Computed values

InTe (C2/m), (110) surface, 8.3 Å film
functional: WC
calculated E_gap: 0.40 eV
experimental value: bulk InTe (tetragonal TlSe-type, I4/mcm): band gap = 0.4 eV (77 K, scanning tunnelling spectroscopy)

(11-20)-oriented trigonal ordered Mg0.5Zn0.5O surface (P3m1), 8.2-Å-thick slab
functional: DFT (PBEsol)
ionisation energy: 5.76 eV

(100)-oriented orthorhombic Li2BaSi surface (Pmmn), 4.7-Å-thick slab
functional: DFT (PBE)
electron affinity: 2.27 eV

hexagonal HfMoN2 (P-6m2), Zr_Hf, site fraction 1/9
functional: DFT (PBEsol)
electronic DOS in a window of about ±0.4 eV centered on the Fermi energy: 0.291 states/eV per atom